formula; symmetry; system; functional; remark; mean atomic volume [Å³ per atom]; experiment
tetragonal LaNi₂PbSi; I4mm; -; DFT (PBEsol); -; 18.6; -
cubic NaAgO; F-43m; -; RPBE; -; 16.3; NaAgO (I-4m2): volume = 17.37 Å³/atom (diffraction)
FeSi-type osmium monosilicide; -; -; CHGNet 0.3.0 (machine-learned potential); -; 13.5; volume = 13.22 Å³/atom (diffraction)
trigonal ordered LiCl₀.₅I₀.₅; P3m1; -; DFT (PBEsol); -; 25.7; -
MoN; P63/mmc; +1% biaxial strain in the (0001) plane; DFT (PBEsol); -; 9.9; unstrained MoN (P63mc): volume = 10.01 Å³/atom (diffraction)
cubic NaPF₆ (sodium hexafluorophosphate); Fm-3m; -; DFT (PBE); -; 15.3; volume = 13.79 Å³/atom (diffraction)
tetragonal Zr₄CrGa₃; I4/mcm; -; DFT (PBE); -; 18.8; -
LaAg; Pm-3m; -; DFT (PBEsol); -; 26.4; volume = 26.58 Å³/atom (diffraction)
monoclinic SnGe₂S₃; C2/m; -; DFT-LDA; -; 20.1; -
ZnAu2Sb2; I4/mmm; -; DFT (PBEsol); -; 22.1; -
cubic Mg₃Cu₃As₄; P-43m; biaxial ε∥ = +2%, (001) plane; PET-OMat-S (machine-learned potential); -; 20.6; -
tetragonal TaSbO₅; I4mm; under 3 GPa; DFT (PBEsol); -; 18.1; -
cubic VGe₃; Pm-3n; +1.6% [111] uniaxial strain; MACE-MPA-0 (machine-learned potential); -; 15.6; -
trigonal Ag₁₄Mn₂O₉; P3; -; PBE+U; -; 16.4; -
rhombohedral Mg₃Al₂O₆; R3m; biaxial ε∥ = -1.6%, (0001) plane; PET-MAD-S 1.6 (machine-learned potential); -; 10.2; -
hexagonal Sr₆GaN₅; P6₃/mcm; -; r2SCAN+D3(BJ); -; 20.6; volume = 20.85 Å³/atom (173 K, diffraction)
hexagonal TlSe (thallium monoselenide); P6₃/mmc; biaxial ε∥ = -0.5%, (0001) plane; DFT (PBE); -; 33.9; unstrained TlSe (I4/mcm): volume = 28.02 Å³/atom (diffraction)
In4S3Se3; P2/m; -1.5% biaxial strain in the (001) plane; SevenNet-0+D3(BJ) (machine-learned potential); -; 23.6; -
trigonal ordered HfS₀.₅Se₁.₅; P3m1; biaxial ε∥ = -0.5%, (0001) plane; MACE-MPA-0+D3(BJ) (machine-learned potential); -; 23.1; -
orthorhombic CaBiI; Fmmm; under 6 GPa; DFT (PBE); -; 29.5; -
anatase titania; I4₁/amd; +2% [001] uniaxial strain; revPBE; -; 12.0; unstrained TiO2 (I41/amd): volume = 11.37 Å³/atom (298 K, diffraction)
orthorhombic InScAlAs₃; Imm2; -; DFT (PBE); -; 27.4; -
spinel iron chromium sulfide; -; biaxial ε∥ = -1%, (001) plane; PET-OMat-S (machine-learned potential); not the ground state; 17.5; unstrained FeCr2S4 (Fd-3m): volume = 17.83 Å³/atom (diffraction)
hexagonal LaY; P-6m2; -; DFT (PBE); -; 35.2; -